First-principles data

## barium zincate (P3121, #152), (10-10) plane strained biaxially by -2.4%
optB88-vdW results
remark: doubtful
hole conductivity effective mass (directional harmonic mean): 2.582 m0

## rock salt gallium nitride
WC results
ΔHf: -0.14 eV atom⁻¹
measured: GaN (P63mc): formation enthalpy = -130 kJ/mol (a quantity whose measured values have been debated)

## chalcopyrite CuBS2, sheared by +1.12% between the [110] and [001] axes
r2SCAN results
strain energy: 0.479 meV/atom
shearing stress (τ): 0.978 GPa

## MnCo2Pb (Fm-3m, #225)
PBEsol+SOC results
calculated band gap: 0.00 eV